Calculated properties

According to DFT-PBE, ordered Mg0.25Hg0.75S in P3m1, trigonal has a V/N of 26 Å3/atom.

According to PET-OMat-S (machine-learned potential), a neutral tellurium-on-bismuth antisite defect (Te_{Bi}) in a sheet of BiSbTe3 (20-atom supercell, referenced to the pure elements) has a formation enthalpy of 1.1 eV.

According to PBE+D3(BJ), a (001) slab of rutile-type SiO2 (4.0 Å thick film) has a theoretical band gap of 1.9 eV. In the lab, bulk SiO2 (P42/mnm) shows an optical gap of 8.75 eV (single crystal, 290 K, optical absorption threshold).

According to DFT (LDA), Al substituting for W in WSiO4 in I-4m2 (1 in 4) (remark: doubtful: it includes the strain energy of another functional's geometry) has a substitution energy of -4.7 eV.

At the DFT-r2SCAN level, Cs3Cd2PbF9 in P-3m1 shows an average electron effective mass of 0.55 m₀.

At the DFT-PBEsol level, Ta2NbN3 in P-62m, hexagonal shows a DOS within ~0.2 eV of EF of 0.126 states/eV per atom.

At the DFT-PBEsol level, CsRbLi4I6 in C2/m, monoclinic (remark: doubtful: it includes the strain energy of another functional's geometry) shows an E_form of -1.5 eV/atom.

According to optB88-vdW, a neutral nitrogen interstitial (N_{i}) in YB6 in Pm-3m, cubic (28-atom cell, Y-rich growth conditions) (remark: doubtful: it includes the strain energy of another functional's geometry) has a formation enthalpy of 0.7 eV.

At the DFT-PBEsol level, a (110) slab of ordered PbS0.5Se0.5 in P4/mmm, tetragonal (12.0 Å thick film) shows a surface formation energy of 0.2 J m-2.

According to DFT-PBE, a (001) slab of Cu2NiSn in Cmcm, orthorhombic (6.5 Å thick film) has an avg. NN distance rNN of 2.606 Å, a separation of the film's two opposite outermost atomic planes of 4.771 Å and a shortest interatomic contact of 2.576 Å.

According to DFT-PBE, a neutral O vacancy (site 3 of 3) in Ge3SiO8 in Immm (36-atom cell) has an average outward displacement of the defect's nearest neighbors of -0.069 Å and a maximum atomic displacement in the host lattice of 0.106 Å.

According to r2SCAN+rVV10, CrPS4 in C2/m, monoclinic has a total magnetic moment per atom of 0.5 μB/atom.

At the DFT (LDA) level, a 2D sheet of Ge2BiSb3Te8 in Pm, monoclinic (1L nanosheet) (remark: doubtful) shows an electron affinity χ of 5.1 eV.

At the rev-vdW-DF2 level, a neutral selenium interstitial (Se_{i}) in WSeTe in P-6m2, hexagonal (simulation box of 24 atoms) (remark: doubtful) shows a net spin magnetisation per cell of 0.434 μ_B and a maximum local spin moment of 0.118 μ_B.

According to PW91, the (001) surface of InNbO4 in P2/c (10.4 Å film) has a theoretical band gap of 2.4 eV.

According to DFT-PBE, CsCl-type NiAl has a cell length a of 2.892 Å, a density of 5.882 g/cm³, an avg. NN distance rNN of 2.504 Å and a shortest interatomic contact of 2.504 Å. When it is measured, a = 2.88 Å (CsCl type, 298 K) and the density is 5.9 g/cm³ (B2).

At the DFT-PBE level, the (110) surface of Ni2MnIn in Fm-3m (8.6 Å film) shows a work function of 4.4 eV.

At the DFT (LDA) level, a 2D sheet of MoSeTe in P6_3mc, hexagonal (1L nanosheet) (remark: doubtful) shows an ionization energy of 5.0 eV.

According to RPBE, the (100) surface of CaMnSi in P4/nmm (7.9 Å film) has a total magnetic moment per atom of 0.7 μB/atom.

According to Stillinger-Weber (force field), Cd2Zn8TeS5Se4 in Pm, monoclinic has a V/N of 23 Å3/atom.

According to DFT-PBEsol, a neutral vacant silicon site (Va_{Si}) (site 8 of 8) in Si4C in Cm, monoclinic (simulation box of 30 atoms) has an average outward displacement of the defect's nearest neighbors of -0.469 Å and a maximum atomic displacement in the host lattice of 0.591 Å.

At the DFT-PBEsol level, YGaO3 in R-3c, rhombohedral shows a density of 6.278 g/cm³, an avg. NN distance rNN of 2.013 Å, a cell length a of 5.430 Å, a c lattice constant of 12.84 Å and a mean separation ⟨d⟩ between gallium and its 6 closest neighbors of 1.966 Å.

According to DFT-PBE, ordered PdSe1.75S0.25 in R3, rhombohedral (remark: doubtful: the cell and its end members may not have kept one structure) has a mixing enthalpy with respect to Pa-3 PdSe2 and Pa-3 PdS2 of 8.902 meV atom⁻¹.

At the PET-OMAD-S+D3(BJ) (machine-learned potential) level, beta-Sn3N4 in P63/m shows a V/N of 16 Å3/atom.